Computed values

Y₂Ag₂Al₃ [C2/m] / PET-OMat-S (machine-learned potential) (remark: without LO-TO splitting) / highest phonon wavenumber at q = 0 (without LO–TO splitting): 340 1/cm
Nb₄Mo₈IrRh₃ [Cm], (001) plane strained biaxially by -1.5% / hybrid DFT (HSE06) / cell volume per atom: 15 Å³ per atom
Rb₂TeI₆ [Fm3̄m] / PET-OMAD-S (machine-learned potential) / cell volume per atom: 42 Å³ per atom
MgY₂Se₄ [Aem2] / PET-MAD-S 1.6+D3(BJ) (machine-learned potential) / energy relative to the I4̄ ordering: 9.610 meV/atom
Co₂Ag₂Ir₃ [Cm], (001) plane strained biaxially by -1.6% / SevenNet-0 (machine-learned potential) / elastic strain energy: 1.789 meV/atom / mean in-plane stress σ_∥ (positive = tensile): -1.129 GPa
CO₂ phase III / r²SCAN+D3(BJ) (remark: doubtful: two programs disagree under rVV10) / cell volume per atom: 14 Å³ per atom; vs experiment: CO2 (Pa-3): volume = 14.82 Å³/atom (150 K, diffraction)
chalcopyrite CuInS2 [I-42d], +3% uniaxial strain along [100] / hybrid DFT (HSE06) / calculated band gap E_g: 1.2 eV; vs experiment: unstrained CuInS2 (chalcopyrite, I-42d): band gap = 1.5 eV
Ta₄V₅ [I4/mmm], at the lattice parameters of Ta₄Nb₅ / SG4 / calculated band gap E_g: 0.0 eV
Fe₃S₄ [R3̄m], at the lattice parameters of Bi₃S₄ / hybrid DFT (HSE06) / magnetic moment per atom: 1.7 μ_B/atom; vs experiment: unstrained Fe3S4 (Fd-3m): saturation moment per atom = 0.5343 μB (powder, 5 K, magnetometry)
MnPtRh₂ [P4/mmm], pressure: 2.5 GPa / CHGNet 0.3.0 (machine-learned potential) / cell volume per atom: 14 Å³ per atom
Fe₆PtPdNi₂ [P4mm] / DFT (PBEsol) (remark: without LO-TO splitting) / highest phonon wavenumber at q = 0 (without LO–TO splitting): 299 1/cm
SrCaB₄C₄ [P4/nbm] / LAK (remark: doubtful: it includes the strain energy of another functional's geometry) / formation energy from the elements: -0.4 eV atom⁻¹
C₃H₃IN₂O₃ [P2₁/m] / HSE12+SOC (remark: doubtful) / hole eff. mass (directional harmonic avg.): 2.016 mₑ
Au₃Cu₄Si [P4/mmm], pressure: 9 GPa / vdW-DF-cx / electronic density of states near the Fermi level (within about 0.2 eV): 0.286 states/eV per atom
TiCuSiP [P4/nmm] / DFT (r2SCAN) / cell volume per atom: 14 Å³ per atom
NiPtAl₁₂ [P1̄] / vdW-DF / electronic density of states near the Fermi level (within about 0.4 eV): 0.358 states/eV per atom
Cs₂Ca₂AsSb [P4mm] / PBEsol+D3(BJ)+U+SOC (remark: doubtful) / hole eff. mass (directional harmonic avg.): 1.371 mₑ
WRuNi₂Ge₂ [P4mm] / HISS / calculated band gap E_g: 0.0 eV
YWP₃ [Cmcm] / DFT (PBEsol) / electronic density of states near the Fermi level (within about 0.2 eV): 0.291 states/eV per atom
Cs₂MgH₄ [I4/mmm] / AM05 / B_0: 15 GPa
Sr₃PbCu₂O₆ [P1̄], ordered P1̄ structure with 39% unlike-atom pairs / HSE12s (remark: doubtful: the cell isn't fully relaxed) / calculated band gap E_g: 1.5 eV
chalcopyrite ZnSnP₂ [I4̄2d], +2% biaxial strain in (001), no Poisson relaxation / hybrid DFT (HSE06) / average distance from each atom to its closest neighbor: 2.462 angstrom / minimum distance from Sn to its nearest neighbors: 2.538 angstrom / maximum first-shell bond length around tin: 2.538 angstrom
WMo3 [Fm-3m], at 5 GPa / SevenNet-0 (machine-learned potential) / cell volume per atom: 16 Å³ per atom
Na2MnSnS4 [I-4] / hybrid DFT (HSE06) / R(589 nm): 16.00 % / refractive index at a wavelength of 589 nm: 2.333 / k (589 nm): 0.000 / refractive index at a wavelength of 193 nm: 2.183 / k (193 nm): 1.024
LiSmPd₂P₂ [P3̄m1], ε_[11̄00] = +2.4%, uniaxial / DFT (PBEsol) / cell volume per atom: 16 Å³ per atom
Pd₂Al [C2/m] / DFT (PBEsol) / electronic density of states near the Fermi level (within about 0.2 eV): 0.271 states/eV per atom / Hill shear modulus: 59.39 GPa / Hill Young's modulus E_H: 160.5 GPa / Hill-averaged Poisson ratio: 0.352 / longitudinal wave velocity of the polycrystalline aggregate: 5.276 km/s / v_t (polycrystal): 2.524 km/s
FeZnGe₂O₆ [R3] / PET-OMat-S (machine-learned potential) (remark: without LO-TO splitting) / highest phonon wavenumber at q = 0 (without LO–TO splitting): 652 1/cm
Mo₃Sb [Pm3̄n], (001) plane strained biaxially by +1% / AM05 / electronic density of states near the Fermi level (within about 0.2 eV): 0.711 states/eV per atom
SrMgSn₂O₆ [R3] / MS1 / cell volume per atom: 13 Å³ per atom
CsAcSe2 [P63/mmc] / DFT (PBEsol) / elastic stiffness coefficient c33: 50.52 GPa / elastic stiffness coefficient c44: 16.70 GPa / Hill-averaged Poisson ratio: 0.274 / longitudinal wave velocity of the polycrystalline aggregate: 3.067 km/s / v_t (polycrystal): 1.711 km/s / Debye temperature (elastic): 169.8 K
Ti3Pd2PtIn3 [P-62m], +3.6% uniaxial strain along [0001] / PET-OMat-S (machine-learned potential) / cell volume per atom: 18 Å³ per atom
SmCuGe [P4/nmm] / DFT (PBEsol) (remark: not the ground state) / density: 8.080 g cm⁻³ / average distance from each atom to its closest neighbor: 2.670 angstrom / cell parameter a: 4.197 angstrom / c: 6.685 angstrom / average distance from the Cu site to its 4 nearest neighbors: 2.495 angstrom